Calculated properties

* Ba2O9SrZr3 (P-3m1, #164): SevenNet-l3i5 (machine-learned potential) shear modulus (Hill average) 85.39 GPa, Young's modulus (Hill average) 215.4 GPa, Poisson's ratio (Hill average) 0.261, longitudinal speed of sound in a polycrystal 6.819 km/s, transverse speed of sound in a polycrystal 3.877 km/s, elastic Debye temperature 518.0 K
* InN6Sc5 (C2/m, #12): PET-OMAD-S (machine-learned potential) lowest optical phonon at the zone centre (negative if imaginary) 126.4 cm⁻¹
* BaNaNbO6Zr (F-43m, #216): SevenNet-l3i5 (machine-learned potential) formation energy -2.81 eV/atom
* NaNbO3 (Amm2, #38): PBE0@PBE computed smallest direct gap 5.606 eV; vs measured: NaNbO3 (Pbcm): smallest direct gap = 4.45 eV (295 K, spectroscopic ellipsometry)
* STa2Te7W2 (Cm, #8): GGA-PBE (remark: doubtful: it includes the strain energy of another functional's geometry) formation energy -0.23 eV/atom
* N8Si3Zr3 (P-6, #174): GGA-PBE volume 13.9 Å³/atom
* GaAlB2As4 (Pmm2): rVV10 density 3.801 g/cm³, mean distance to the nearest neighbour 2.072 Å, lattice constant a 3.691 Å, lattice constant b 7.457 Å, lattice constant c 6.634 Å, mean distance from the As site to its first shell of neighbours 2.027 Å
* Ge2SeSn2Te3 (Pm, #6): rev-vdW-DF2 formation energy -0.21 eV/atom